Computed values

## AlGaIn2Te4 [I-42m]
HISS results
calculated smallest direct gap: 0.371 eV
hole mass (harmonic mean over directions): 0.292 m_e

## Al5P2As2Sb [Cm], (010) surface, thickness t = 8.0 Å
HSE06 results
calculated smallest direct gap: 1.920 eV

## Cd5S4Se [I-4], (100) surface, 4.6 Å film
HISS+SOC results
calculated smallest direct gap: 2.987 eV

## VAgCs2S4 [Fddd]
r2SCAN results
calculated smallest direct gap: 1.788 eV

## GaTaO4 [C2/m], (110) surface, 7.2 Å film
HSE06 results
calculated smallest direct gap: 5.530 eV

## YLaO2Te [I4mm], (100) surface, thickness t = 4.0 Å
r2SCAN+rVV10 results
calculated smallest direct gap: 2.293 eV

## Ruddlesden-Popper TiSr2O4 [I4/mmm]
HISS results
calculated smallest direct gap: 4.503 eV

## GeS [R3m]
PBEsol+SOC results
calculated smallest direct gap: 0.216 eV
lab value: GeS (Pnma): smallest direct gap = 1.59 eV (single crystal, 295 K, photoreflectance)